Computed values

We ran SOGGA on Au2Ti (space group #139) (+0.75% biaxial strain in the (110) plane) and found that its electronic DOS in a window of about ±0.2 eV centered on the Fermi energy is 0.615 states/eV per atom, its average electron speed at the Fermi level is 2.079 10⁵ m/s, its spin polarization near the Fermi level is 28.71 %, its largest on-site spin moment is 0.228 μ_B, its total energy per atom referenced to zero strain is 2.086 meV per atom and its average in-plane stress (tensile positive) is 2.877 GPa.

When In5Ru6P (space group #71) is calculated with HISS, the electronic DOS in a window of about ±0.4 eV centered on the Fermi energy is 0.346 states/eV per atom.

When Ga3CuSc3Ge2 (space group #189) is calculated with MACE-MPA-0 (machine-learned potential), the lowest zone-center optical phonon frequency (negative if imaginary) is 93.22 cm-1.

When TiTa2Ge3C6 (space group #156) is calculated with r2SCAN, the enthalpy of formation is 0.16 eV per atom.

We ran HSE06 on LuV2 (space group P6/mmm) and found that its electronic DOS in a window of about ±0.2 eV centered on the Fermi energy is 0.555 states/eV per atom and its average electron speed at the Fermi level is 4.566 10⁵ m/s.

When Sc2GeO5 (space group #15) (-1% uniaxial strain along [010]) is calculated with r2SCAN (remark: doubtful), the mh* (harmonic average over directions) is 2.874 m0.

We ran WC on ordered Ba0.5Ca0.5Cu2O3 (space group #25) and found that its electronic DOS in a window of about ±0.4 eV centered on the Fermi energy is 0.302 states/eV per atom.

When Al4Ni7Y (space group #6) is calculated with PBEsol, the electronic DOS in a window of about ±0.4 eV centered on the Fermi energy is 0.493 states/eV per atom.

We ran MACE-MPA-0+D3(BJ) (machine-learned potential) on Ag2TeBr6 (space group R-3) and found that its incompressibility is 19 GPa.

We ran rev-vdW-DF2 on CrCl6 (space group #162) and found that its mean atomic volume is 21.4 Å³ per atom.

When PbBi2SrO6 (space group #146) (on the lattice of SrBi2TiO6) is calculated with SCAN, the median photon energy of the optical transitions is 5.984 eV.

When HgAgPS2O2 (space group #5) is calculated with HSE06, the D_calc is 5.008 g/cc, the nearest-neighbor distance averaged over all atoms is 1.925 Å, the lattice parameter along the a axis is 7.593 Å, the unit cell dimension b is 8.834 Å, the unit-cell parameter c is 5.505 Å and the β (conventional cell) is 128.5 °.

When Sn2Ag3 (space group #12) is calculated with HSE06, the mean atomic volume is 21.9 Å³ per atom.

When ScSiO (space group R-3m) is calculated with TM, the calculated minimum vertical band gap is 0.875 eV.

When Al2ZnLaGe (space group #107) is calculated with r2SCAN, the calculated band gap is 0.00 eV.

When Ta2Sr3O3S4 (space group #173) is calculated with BEEF-vdW, the electronic DOS in a window of about ±0.4 eV centered on the Fermi energy is 0.283 states/eV per atom.

We ran WC on ordered Si2.5Ge0.5N4 (space group #9) and found that its calculated band gap is 4.14 eV.

We ran PBEsol on a 2D sheet of NbSn2S6 and found that its WF is 5.68 eV.

We ran r²SCAN+D3(BJ) on CH3N3O2Se (space group #2) (at 4 GPa) (remark: without LO-TO splitting) and found that its maximum zone-center phonon frequency (no LO-TO splitting) is 3218 cm-1.

When aluminium(I) oxide (Al2O) (space group #141) is calculated with r2SCAN, the electronic DOS in a window of about ±0.2 eV centered on the Fermi energy is 0.042 states/eV per atom.

When hcp Li (space group P63/mmc) is calculated with r2SCAN, the mean atomic volume is 20.9 Å³ per atom. Measurements on Li (P63/mmc) find a volume of 21.34 Å³/atom (78 K, diffraction).

When Cr5Nb3 (space group #229) is calculated with PET-OMat-S (machine-learned potential) (remark: without LO-TO splitting), the maximum zone-center phonon frequency (no LO-TO splitting) is 295 cm-1.

When Al (space group Fm-3m) (+2.25% shear strain between [001] and [110]) is calculated with PBEsol, the calculated band gap is 0.00 eV. Experimentally, unstrained Al (Fm-3m) has a band gap of 0 eV (a metal, no gap).

When ordered GeSe0.5Te0.5 (space group #8) is calculated with rev-vdW-DF2, the energy relative to the R3m ordering with 40% unlike pairs is 4.183 meV per atom.

When chromous chloride (CrCl2) (space group #4) is calculated with r²SCAN+rVV10, the mean atomic volume is 22.4 Å³ per atom. When CrCl2 (Pnnm) is measured, the volume is 22.88 Å³/atom (diffraction).

We ran r²SCAN+rVV10 on Cr2Se2ClI (space group Pmm2) (+2% biaxial strain in the (001) plane) and found that its mean atomic volume is 24.8 Å³ per atom.

We ran HSE06 on Pb6STe5 (space group #12) (+1% biaxial strain in the (010) plane) and found that its calculated minimum vertical band gap is 1.169 eV.

When dizirconium silicide (Zr2Si) (space group #140) (+1.5% uniaxial strain along [001]) is calculated with rMS-RPBEl, the calculated band gap is 0.00 eV. As measured, unstrained Zr2Si (tetragonal, I4/mcm) has a band gap of 0 eV (metallic, no gap).

When CuFeHf2 (space group #123) is calculated with PBEsol, the incompressibility is 160 GPa.

When Sc2Ga3 (space group Immm) is calculated with PET-MAD-S 1.6 (machine-learned potential), the lowest zone-center optical phonon frequency (negative if imaginary) is 77.24 cm-1.

We ran r²SCAN+rVV10 on TaSn2PtS8 (space group P2/m) (+1% biaxial strain in the (001) plane) and found that its lattice parameter along the a axis is 6.263 Å, its unit cell dimension b is 3.622 Å, its unit-cell parameter c is 11.49 Å, its D_calc is 5.541 g/cc, its nearest-neighbor distance averaged over all atoms is 2.502 Å and its shortest Sn–neighbor distance in the first coordination shell is 2.555 Å.

When mercury(I) fluoride (HgF) (space group #225) is calculated with LDA (remark: doubtful: it includes the strain energy of another functional's geometry), the energy per atom referenced to the I4/mmm structure is 399.4 meV per atom.